KBi2 (Fd-3m); r2SCAN meta-GGA (remark: doubtful: the k-mesh, or the interpolation on it, may be too coarse); heat of formation -0.39 eV per atom
TaV5N6 (P-62m); PET-OMAD-S (machine-learned potential); Hill-averaged shear modulus G_H 191.8 GPa; VRH Young's modulus 477.9 GPa; C11 561.0 GPa; C12 189.0 GPa; C13 168.2 GPa; C33 650.6 GPa
(11-20) ordered Ga0.5Al0.5N surface (P3m1), 4.7 Å thick; MACE-MPA-0+D3(BJ) (machine-learned potential); surface formation energy 2.31 J/m2
ordered Ge1.5Si1.5N4 (C2), Ga_Si defect (site 2 of 2), 1/6 substitution; DFT-LDA (remark: doubtful: it includes the strain energy of another functional's geometry); substitution energy 2.95 eV
(100) Al3N2As surface (Imm2), 8.2 Å thick; GGA-PBEsol (remark: doubtful: it includes the strain energy of another functional's geometry); surface formation energy 1.08 J/m2
SrCuSb (P63/mmc), Sb_Cu^{×} defect, 24-atom cell, chemical potentials of the pure elements; PET-MAD-S 1.6 (machine-learned potential); ΔE_f 1.16 eV
NiCuAl2 (P4/mmm); GGA-PBE; a-axis length 2.926 Å; length of lattice vector c 5.915 Å; density 5.777 g/cm³; average nearest-neighbor distance ⟨d_NN⟩ 2.525 Å; minimum distance between any two atoms 2.506 Å
(100) Ga3As2P surface (I-4m2), 10.0 Å thick; GGA-PBE; ionization energy 5.00 eV
(11-20) ilmenite-type lithium niobate surface, 7.8 Å thick; SevenNet-l3i5 (machine-learned potential); surface formation energy 0.79 J/m2
β-MgCl2 (P-3m1); HSE06@PBE; calculated energy gap 6.94 eV [lab value: MgCl2 (R-3m): band gap = 9.2 eV]
ZrSeTe (P3m1), ultrathin sheet, 1-layer slab; PBE+D3(BJ); density of states N(E) averaged over approximately E_F ± 0.2 eV 0.262 states/eV per atom
B3BiAsSb (P3m1), (11-20) surface, 5.5 Å film; GGA-PBE (remark: doubtful: it includes the strain energy of another functional's geometry); surface formation energy 0.89 J/m2
ordered Hf2AsO2Br0.5Cl0.5 (P1); PBEsol0; calculated energy gap 2.54 eV
GaAl4P2Sb3 (Cm), Te substituting for P (site 1 of 2), 1 in 6; GGA-PBEsol; a-axis length 7.310 Å; length of lattice vector b 4.208 Å; length of lattice vector c 17.14 Å; mean distance between the dopant and its 4 nearest neighbours 2.768 Å; ΔV_atom/V_atom 2.744 %
L11 CoPt; GGA-PBEsol; average volume per atom 13.0 Å³ per atom [lab value: CoPt (P4/mmm): volume = 13.34 Å³/atom (diffraction)]
TiCoNiSi2 (I-4m2), (100) surface, 3.6 Å film; GGA-PBE; density of states N(E) averaged over approximately E_F ± 0.2 eV 0.809 states/eV per atom
antimony tribromide (R-3), Pb_Sb defect, 1/8 substitution; PBE+D3(BJ); substitution energy 0.09 eV
(110) cubic cadmium selenide surface (F-43m), 8.6 Å thick; PBE0@PBE; EA 3.75 eV [lab value: CdSe (hexagonal, P63mc): electron affinity = 4.95 eV]
LaYTa2O8 (C2), neutral Y-on-Ta antisite (site 1 of 2), 24-atom cell; GGA-PBE; net μ_spin per cell 2 μ_B; highest spin magnetic moment among all atomic sites 0.361 μ_B
theta-Al2O3 (C2/m); r2SCAN meta-GGA; average volume per atom 9.4 Å³ per atom [lab value: volume = 9.37 Å³/atom (diffraction)]
HfMoN2 (P3); r2SCAN meta-GGA; density of states N(E) averaged over approximately E_F ± 0.4 eV 0.185 states/eV per atom
Mo2S3Se (C2/m); DFT-LDA; average volume per atom 17.7 Å³ per atom
(100) D022-TiGa3 surface, 7.5 Å thick; DFT-LDA; calculated energy gap 0.00 eV [lab value: bulk TiGa3 (tetragonal, I4/mmm): band gap = 0 eV (a metal, no gap)]
TaWO4 (Cmmm); revPBE (remark: doubtful: the cell's symmetry or starting geometry may have kept it from a lower structure); density of states N(E) averaged over approximately E_F ± 0.4 eV 0.422 states/eV per atom